First-principles data

formula & symmetry & theory & mean atomic volume [A^3/atom] & observed \\
\hline
Mn5Se2S3 & C2 & r2SCAN+rVV10 & 22.3 & - \\
K₃As₁₁ & R3 & r2SCAN+rVV10 & 31.3 & K3As11 (Pbcn): volume = 30.00 Å³/atom (diffraction) \\
Hf₂RhPd₂Si₂ & Pbam & GGA-PBE & 16.1 & - \\
Cs2Rb2BeP2 & R-3m & r2SCAN+rVV10 & 37.5 & - \\